First-principles data

crystal  space group  system  theory  remark  result  expt.
ThOSe  P4/nmm  on the r2SCAN structure  HSE06 with spin-orbit coupling  -  calculated bandgap energy 1.36 eV  band gap = 1.65 eV (single crystal, single-crystal optical absorption)
wurtzite AgI  -  -  HSE06  -  single-crystal elastic constant C33 37.9 GPa; single-crystal elastic constant C44 4.9 GPa; single-crystal elastic constant C66 5.3 GPa  C33 = 35.4 GPa (wurtzite, 298 K), C44 = 3.73 GPa (295 K), C66 = 3.99 GPa (wurtzite, 298 K)
tetragonal InLa4SbS9  No. 92  -  HSEsol  -  formation energy -1.83 eV/atom  -
Ba3GeS5  Pnma  -  r2SCANh  -  formation energy -1.91 eV/atom  -
YbPO4  I41/amd  -  BEEF-vdW  -  magnetization M 0.17 μB/atom  -
C15 V2Ta  -  -  HSE06  -  cell volume per atom 14.8 A^3/atom  volume = 15.29 Å³/atom (diffraction)
thio-LISICON Li4GeS4  -  -  PBE+D3  -  formation energy -1.13 eV/atom  -
B2 CoZr  No. 221  -  PBE+D3  -  unit-cell edge length a 3.156 angstrom  a = 3.196 Å (X-ray diffraction)
B1 NaH  -  -  OFR2  -  cell volume per atom 13.5 A^3/atom  volume = 14.53 Å³/atom (diffraction)
chalcopyrite InCuSe2  -  -  SCAN  -  calculated bandgap energy 0.00 eV  band gap = 1.04 eV (chalcopyrite)
GdFeO3-type ZrBaS3  -  -  revTPSS  -  cell volume per atom 25.0 A^3/atom  -
C14 Mn2Ti  -  -  SCAN  -  spin magnetic moment of Ti 0.43 μ_B; spin magnetic moment of Mn 2.60 μ_B  -
orthorhombic Na2SiO3  No. 36  -  vdW-DF2  -  unit-cell edge length a 10.638 angstrom; cell parameter along the b axis 6.142 angstrom; c lattice constant 4.896 angstrom  a = 10.43, b = 6.02, c = 4.81 Å (diffraction, on the paper's own axes)
cubic Cr23C6  No. 225  -  RPBE  -  formation energy -0.04 eV/atom  formation enthalpy = -87.2 kcal/mol (298 K)
C15 Ir2Y  No. 227  -  r2SCAN  -  cohesive energy 6.98 eV/atom  -
CaWO4  I41/a  on the r2SCAN structure  PBEsol  on the structure from r²SCAN  ε_∞ 3.86  electronic permittivity = 3.65 (scheelite, in the basal plane)
calcite CaCO3  R-3c  -  HSEsol, Reuss's bound, as under hydrostatic pressure  -  bulk modulus B_0 80 GPa  bulk modulus = 74 GPa (calcite)
BeAl2O4  Pnma  on the r2SCAN structure  LC-ωPBE  -  calculated smallest direct band-gap energy E_g,dir 14.12 eV  band gap = 9.0 eV (chrysoberyl, single crystal)
zero-dimensional perovskite Cs4PbBr6  R-3c  -  r2SCAN  -  formation energy -1.81 eV/atom  -
Cd2SiO4  Fddd  -  PBE0  -  formation energy -1.93 eV/atom  -
B2 IrSc  -  -  vdW-DF3-opt2  -  unit-cell edge length a 3.204 angstrom  a = 3.205 Å (CsCl type)
rhombohedral Tl3AsSe3  No. 160  -  LAK  -  G_iso 3.94 GPa; polycrystalline Young's modulus E 11.0 GPa; Poisson's ratio (polycrystalline average) 0.390; single-crystal elastic constant C11 21.3 GPa; single-crystal elastic constant C12 13.8 GPa; single-crystal elastic constant C13 14.2 GPa  C11 = 33.9 GPa (acoustic velocity)
orthorhombic NiYGe3  No. 65  -  rev-vdW-DF2  -  formation energy -0.61 eV/atom  -
AlB2-type ScB2  -  -  HSE06  -  single-crystal elastic constant C33 410 GPa; single-crystal elastic constant C44 196 GPa; single-crystal elastic constant C66 243 GPa  -
alpha-SnSe  No. 62  -  r2SCAN+D3, Reuss's bound, as under hydrostatic pressure  -  bulk modulus B_0 25 GPa  bulk modulus = 31.1 GPa (alpha-SnSe, GeS type, orthorhombic Pnma, synchrotron powder XRD in DAC)
Cs3Cu2I5  Pnma  -  RPBE  it relaxed far from the starting structure  cell volume per atom 52.9 A^3/atom  volume = 42.57 Å³/atom (diffraction)
monoclinic Ba6SbB3S12  No. 14  -  r2SCAN+rVV10  -  cell volume per atom 25.4 A^3/atom  volume = 25.59 Å³/atom (293 K, diffraction)
orthorhombic BaI2  Pnma  -  AM05  -  unit-cell edge length a 8.856 angstrom; cell parameter along the b axis 5.341 angstrom; c lattice constant 10.687 angstrom  a = 8.922, b = 5.304, c = 10.695 Å (diffraction, on the paper's own axes)
wurtz-stannite GaCd2AgS4  -  geometry optimized with r2SCAN  LC-ωPBE  -  calculated smallest direct band-gap energy E_g,dir 7.10 eV  optical gap = 2.15 eV (orthorhombic, 300 K)
9R-RuBaO3  No. 166  -  r2SCAN, harmonic  without LO-TO splitting  ω_max(Γ) 640 cm^-1  highest zone-centre phonon = 625 cm⁻¹ (9-layer polytype, single crystal, 300 K, Raman scattering)
tetragonal La2O2Te  No. 139  -  HSE06, corrected for spin-orbit coupling  -  formation energy -3.18 eV/atom  -
celestine (SrSO4)  No. 62  geometry optimized with r2SCAN  r2SCAN with independent particles and G0W0's gap, where absorption reaches 1 per μm  by direct transitions alone, 0.74 eV above the indirect gap  calculated E_g (optical) 10.38 eV  -